Crystal, Space group, System, observed, Functional, Calculated band-gap energy [eV]
Pb4SSe2Te, C2/m, "(1 0 0) surface plane, 7.1-Å-thick slab", -, GGA-PBEsol, 0.2
BaCO3, Pnma, -, -, PBE+D3, 4.4
matlockite-type BaFCl, P4/nmm, -, -, HSE06@PBE, 6.9
HfTi3O8, Immm, -, -, r2SCAN meta-GGA, 2.4
Sc3InGaN5, R3m, -, -, HSEsol, 2.2
bronze-phase TiO2, -, -, "band gap 3.0 eV (TiO2 (B), n-type)", HSE06 hybrid DFT, 4.2
Al3GaN4, P-43m, -, "Al3GaN4 (alloy, P63mc): band gap 5.2 eV (film, doped, 295 K, photoluminescence)", HSE06@PBE, 4.6
InGaSe2, P3m1, "isolated sheet, 2-layer", -, optB86b-vdW, 1.0
BN, P-6m2, "sheet, 3 layers", "BN (P-6m2): optical gap 5.83 eV (film, 1 layer, UV-vis absorption)", DFT-LDA, 4.2
α-quartz SiO2, P3121, "(10-10) surface plane, 11.6-Å-thick slab", "SiO2 (P3221): optical gap 8.5 eV (the onset of absorption, not the exciton's peak, at 80 K, by optical absorption, on a single crystal)", GGA-PBE, 2.4
PbZnSeTe, R3m, "isolated sheet, 4-layer", -, HSE06 hybrid DFT, 0.8
rutile GeO2, P42/mnm, "(100) surface, 6.7 Å film", "bulk GeO2 (rutile, P42/mnm): band gap 4.68 eV", r2SCAN meta-GGA, 2.6